Calculated properties

With DFT (PBE), we obtain for LiCuZnSi in F-43m an average volume per atom of 13.1 Å³/atom.
With r2SCAN meta-GGA, we obtain for tetragonal Cu₂GaAlSe₄ in I4̄ a mh* along the heaviest direction of 0.96 m_0, a VB1–VB2 splitting at the VBM of 0.12 eV, a smallest splitting between the lowest and next conduction bands near the conduction band minimum of 1.08 eV, a minimum VB1–VB2 splitting over states near the VBM of 0.04 eV and a heavier-carrier mean m* of 0.81 m_0.
Calculations on Ti3PdO in Pm-3m with r2SCAN meta-GGA yield an average volume per atom of 13.6 Å³/atom.
Calculations on PbBiO2Cl in Cmcm with HSE06 hybrid DFT yield a theoretical band-gap energy of 3.08 eV. In the lab, it shows an optical gap of 2.45 eV (at an unstated temperature, by diffuse reflectance, on a powder).
Calculations on tetragonal Pa₂HO₃ in P4̄m2 with r2SCAN meta-GGA yield a formation enthalpy of -2.92 eV atom⁻¹.
With r2SCAN meta-GGA, we obtain for monoclinic CaAg₂(CN)₄ in P2/m a formation enthalpy of 0.01 eV atom⁻¹.
With r2SCAN meta-GGA, we obtain for cubic Nb₆SiTe in Pm3̄ a mass density of 8.49 g/cm³, an energy above the convex hull of competing phases of 47 meV per atom, an E_coh of 6.03 eV atom⁻¹ and an electronic DOS g(EF) of 0.38 per eV per atom.
Calculations on LaCuSn in P63mc with DFT (PBEsol) yield a mass density of 7.51 g/cm³ and an electronic DOS g(EF) of 0.15 per eV per atom.